DFT results

crystal  symmetry  case  observed  functional  result
HfZrH4  R-3m  -  -  r²SCAN  lattice parameter a 3.291 angstrom; lattice constant c 17.14 angstrom; mass per unit volume 8.480 g/cm³; mean NN distance 2.045 angstrom; mean interatomic distance between zirconium and its 8 nearest neighbouring atoms 2.081 angstrom
GeSb$_2$Se$_4$  -  sheet, bilayer, parallel stacking, Se above subsurface Se  -  rev-vdW-DF2  lattice parameter a 4.004 angstrom; mean NN distance 2.788 angstrom; geometric thickness (center to center of the outermost atoms) 23.58 angstrom; distance between the centres of the two layers 13.11 angstrom
cubic SrTiO$_3$  #221  -  a = 3.905 Å (cubic perovskite, bulk), density 5.116 g/cm³ (perovskite, cubic, 298 K, X-ray)  GGA-PBEsol  lattice parameter a 3.893 angstrom; mass per unit volume 5.164 g/cm³; mean NN distance 2.108 angstrom; mean interatomic distance between titanium and its 6 nearest neighbouring atoms 1.946 angstrom
InS  -  sheet, two layers, parallel, S over S  -  PBE+D3(BJ)  lattice parameter a 3.868 angstrom; mean NN distance 2.534 angstrom; geometric thickness (center to center of the outermost atoms) 13.99 angstrom; distance between the centres of the two layers 8.799 angstrom
PbSe  -  sheet, two layers, turned 180°, Pb over a hollow  -  rev-vdW-DF2  lattice parameter a 4.070 angstrom; mean NN distance 2.824 angstrom; geometric thickness (center to center of the outermost atoms) 5.946 angstrom; distance between the centres of the two layers 4.380 angstrom
cadmium thiogallate (CdGa$_2$S$_4$)  -  -  a = 5.577, c = 10.08 Å (thiogallate), density 4.03 g/cm³ (defect chalcopyrite)  GGA-PBE  lattice parameter a 5.640 angstrom; lattice constant c 10.36 angstrom; mass per unit volume 3.831 g/cm³; mean NN distance 2.346 angstrom; mean interatomic distance between gallium and its 4 nearest neighbouring atoms 2.311 angstrom
CdBr$_2$ (cadmium bromide)  -  sheet, 2L, parallel, top-layer Br over bottom-layer Cd  -  r²SCAN+D3(BJ)  lattice parameter a 3.988 angstrom; mean NN distance 2.785 angstrom; geometric thickness (center to center of the outermost atoms) 9.474 angstrom; distance between the centres of the two layers 6.337 angstrom
GeBi2Te4  -  sheet, two layers, parallel, Te over Te  -  rev-vdW-DF2  lattice parameter a 4.333 angstrom; mean NN distance 3.038 angstrom; geometric thickness (center to center of the outermost atoms) 26.00 angstrom; distance between the centres of the two layers 14.92 angstrom
SnGeSSe  #6  -  -  rev-vdW-DF2  lattice parameter a 4.425 angstrom; lattice constant b 3.935 angstrom; lattice constant c 11.07 angstrom; mass per unit volume 5.209 g/cm³; mean NN distance 2.593 angstrom; lattice parameter β (conventional cell) 90.09 °
ZnIn$_2$S$_4$ (zinc indium sulfide)  -  sheet, parallel-stacked bilayer, S on top of S  -  PBE+D3(BJ)  lattice parameter a 3.874 angstrom; mean NN distance 2.434 angstrom; geometric thickness (center to center of the outermost atoms) 22.48 angstrom; distance between the centres of the two layers 12.99 angstrom
PtO$_2$ (platinum oxide)  -  sheet, parallel-stacked bilayer, O on top of O  -  PBE+D3(BJ)  lattice parameter a 3.139 angstrom; mean NN distance 2.046 angstrom; geometric thickness (center to center of the outermost atoms) 6.746 angstrom; distance between the centres of the two layers 4.845 angstrom
CoO$_2$ (cobalt oxide)  -  sheet, 2L, parallel, top-layer O over bottom-layer Co  -  r²SCAN+D3(BJ)  lattice parameter a 2.778 angstrom; mean NN distance 1.857 angstrom; geometric thickness (center to center of the outermost atoms) 6.300 angstrom; distance between the centres of the two layers 4.429 angstrom
cristobalite-like GeSe$_2$  #122  -  a = 5.731, c = 9.691 Å (powder X-ray diffraction); GeSe2 (amorphous): density 4.22 g/cm³  GGA-PBEsol  lattice parameter a 5.788 angstrom; lattice constant c 9.610 angstrom; mass per unit volume 4.757 g/cm³; mean NN distance 2.377 angstrom; mean interatomic distance between germanium and its 4 nearest neighbouring atoms 2.377 angstrom
CoNiSi$_4$ (cobalt nickel silicide)  #123  -  -  GGA-PBE  lattice parameter a 3.806 angstrom; lattice constant c 5.386 angstrom; mass per unit volume 4.896 g/cm³; mean NN distance 2.322 angstrom; mean interatomic distance between silicon and its 10 nearest neighbouring atoms 2.547 angstrom
Sb$_2$Se$_2$Te  -  sheet, two monolayers stacked with a 180° twist, selenium above selenium  -  r²SCAN+D3(BJ)  lattice parameter a 4.093 angstrom; mean NN distance 2.869 angstrom; geometric thickness (center to center of the outermost atoms) 17.96 angstrom; distance between the centres of the two layers 10.82 angstrom
GeBiSbS$_4$  -  sheet, parallel-stacked bilayer, S on top of S  -  rev-vdW-DF2  lattice parameter a 3.893 angstrom; mean NN distance 2.678 angstrom; geometric thickness (center to center of the outermost atoms) 23.66 angstrom; distance between the centres of the two layers 13.58 angstrom
SnSb$_2$Se$_2$Te$_2$  -  sheet, 2L, parallel, top-layer Te over bottom-layer Sn  -  PBE+D3(BJ)  lattice parameter a 4.168 angstrom; mean NN distance 2.924 angstrom; geometric thickness (center to center of the outermost atoms) 24.25 angstrom; distance between the centres of the two layers 13.64 angstrom
Ge$_2$SbScSe$_5$  -  sheet, bilayer, 180° twist, Se above subsurface Se  -  rev-vdW-DF2  lattice parameter a 3.967 angstrom; mean NN distance 2.760 angstrom; geometric thickness (center to center of the outermost atoms) 29.25 angstrom; distance between the centres of the two layers 16.13 angstrom
TiSe$_2$ (titanium selenide)  -  sheet, 2L, parallel, top-layer Se over bottom-layer Ti  -  PBE+D3(BJ)  lattice parameter a 3.444 angstrom; mean NN distance 2.566 angstrom; geometric thickness (center to center of the outermost atoms) 9.452 angstrom; distance between the centres of the two layers 6.204 angstrom
ScSbTe$_3$  -  sheet, 2L, parallel, top-layer Te over bottom-layer Sb  -  r²SCAN+D3(BJ)  lattice parameter a 4.204 angstrom; mean NN distance 2.932 angstrom; geometric thickness (center to center of the outermost atoms) 17.53 angstrom; distance between the centres of the two layers 10.43 angstrom
ZrN (zirconium nitride)  #194  -  ZrN (Fm-3m): density 7.32 g/cm³ (theoretical density)  GGA-PBE  lattice parameter a 3.194 angstrom; lattice constant c 5.495 angstrom; mass per unit volume 7.199 g/cm³; mean NN distance 2.299 angstrom; mean interatomic distance between zirconium and its 6 nearest neighbouring atoms 2.299 angstrom
Ce$_2$TeI$_2$  -  sheet, 2L, parallel, top-layer I over bottom-layer Te  -  PBE+D3(BJ)  lattice parameter a 4.350 angstrom; mean NN distance 3.146 angstrom; geometric thickness (center to center of the outermost atoms) 18.59 angstrom; distance between the centres of the two layers 10.92 angstrom
Mo$_2$PtAg intermetallic  #25  -  -  GGA-PBE  lattice parameter a 2.745 angstrom; lattice constant b 4.559 angstrom; lattice constant c 5.055 angstrom; mass per unit volume 12.99 g/cm³; mean NN distance 2.745 angstrom; mean interatomic distance between platinum and its 12 nearest neighbouring atoms 2.820 angstrom
NbS$_2$ (niobium sulfide)  -  sheet  -  PBE+D3(BJ)  lattice parameter a 3.309 angstrom; mean NN distance 2.471 angstrom; geometric thickness (center to center of the outermost atoms) 3.134 angstrom
sinoite (Si$_2$N$_2$O)  -  -  a = 8.871, b = 5.491, c = 4.85 Å (diffraction, on the paper's own axes), density 2.84 g/cm³ (sinoite, calculated density)  LDA  lattice parameter a 8.896 angstrom; lattice constant b 5.494 angstrom; lattice constant c 4.846 angstrom; mass per unit volume 2.810 g/cm³; mean NN distance 1.667 angstrom; mean interatomic distance between silicon and its 4 nearest neighbouring atoms 1.700 angstrom
Zn$_3$S$_2$Se  #146  -  -  GGA-PBEsol  lattice parameter a 6.665 angstrom; lattice constant c 18.96 angstrom; mass per unit volume 4.633 g/cm³; mean NN distance 2.339 angstrom; mean interatomic distance between zinc and its 4 nearest neighbouring atoms 2.362 angstrom
GaSe (gallium selenide)  -  sheet, two monolayers stacked with a 180° twist, selenium above selenium  -  PBE+D3(BJ)  lattice parameter a 3.773 angstrom; mean NN distance 2.468 angstrom; geometric thickness (center to center of the outermost atoms) 13.45 angstrom; distance between the centres of the two layers 8.610 angstrom
BiSbSe$_2$Te  -  sheet, parallel-stacked bilayer, Se on top of Se  -  PBE+D3(BJ)  lattice parameter a 4.139 angstrom; mean NN distance 2.899 angstrom; geometric thickness (center to center of the outermost atoms) 17.98 angstrom; distance between the centres of the two layers 10.73 angstrom
SnZnTe2  -  sheet, two layers, parallel, Te over Zn  -  r²SCAN+D3(BJ)  lattice parameter a 4.274 angstrom; mean NN distance 2.706 angstrom; geometric thickness (center to center of the outermost atoms) 13.49 angstrom; distance between the centres of the two layers 8.445 angstrom
InGaSTe  -  sheet, bilayer, one layer rotated by 180°, S at the hollow site  -  PBE+D3(BJ)  lattice parameter a 3.992 angstrom; mean NN distance 2.601 angstrom; geometric thickness (center to center of the outermost atoms) 13.16 angstrom; distance between the centres of the two layers 8.090 angstrom
NbWAlC (niobium tungsten aluminum carbide)  #186  -  -  r²SCAN  lattice parameter a 3.050 angstrom; lattice constant c 13.71 angstrom; mass per unit volume 9.489 g/cm³; mean NN distance 2.300 angstrom; mean interatomic distance between niobium and its 3 nearest neighbouring atoms 2.182 angstrom
NbOS  -  sheet, two monolayers stacked with a 180° twist, oxygen above sulfur  -  PBE+D3(BJ)  lattice parameter a 3.129 angstrom; mean NN distance 2.215 angstrom; geometric thickness (center to center of the outermost atoms) 8.637 angstrom; distance between the centres of the two layers 5.912 angstrom